## Cu3Au-type VPt3, W_Pt center, on 1 of 24 sublattice sites
HSE06 results
remark: doubtful: the cell isn't fully relaxed
substitution energy E_sub: 1.12 eV

## TmNiSb in F-43m
r2SCAN results
cell volume per atom: 20.8 A^3/atom
experiment: volume = 20.26 Å³/atom (diffraction)